How well do first-principles methods describe hexagonal MoP?

Lattice constant c: lab: 3.2 Å (WC type) | calculated: r2SCAN meta-GGA 3.181 Å; DFT-LDA 3.161 Å; DFT (PBE) 3.194 Å; DFT (PBEsol) 3.173 Å
Bulk modulus: lab: 213 GPa (WC-type hexagonal, powder, 300 K, high-pressure synchrotron XRD) | calculated: optB88-vdW 208.7 GPa; DFT (PBEsol) 237.9 GPa; PET-OMat-S (machine-learned potential) 208.7 GPa; MACE-MPA-0 (machine-learned potential) 243.4 GPa; DFT (PBE) 219.3 GPa; PET-OMAD-S (machine-learned potential) 218 GPa; r²SCAN+D4 236 GPa; r2SCAN meta-GGA 230 GPa; PET-MAD-S 1.6 (machine-learned potential) 196.2 GPa; SevenNet-0 (machine-learned potential) 233.7 GPa
Highest zone-center phonon (calculated without LO-TO splitting): lab: 409 cm⁻¹ (single crystal, Raman at room temperature) | calculated: CHGNet 0.3.0 (machine-learned potential) 270.5 cm⁻¹; optB88-vdW 391.7 cm⁻¹; SevenNet-0 (machine-learned potential) 327.8 cm⁻¹; HSE12s 428.6 cm⁻¹; r2SCAN meta-GGA 409.3 cm⁻¹; HSE06 hybrid DFT 422.5 cm⁻¹; vdW-DF-C09 412.1 cm⁻¹; DFT (PBE) 398.5 cm⁻¹; DFT (PBEsol) 411.5 cm⁻¹; SevenNet-l3i5 (machine-learned potential) 370.3 cm⁻¹; DFT-LDA 416.7 cm⁻¹; BLYP 372.9 cm⁻¹; HISS 436.6 cm⁻¹; MACE-MPA-0 (machine-learned potential) 229.5 cm⁻¹